chalcopyrite CuAlS2 (I-42d)
functional: GGA-PBE
volume: 18.8 Å³/atom
measured: volume = 18.57 Å³/atom (diffraction)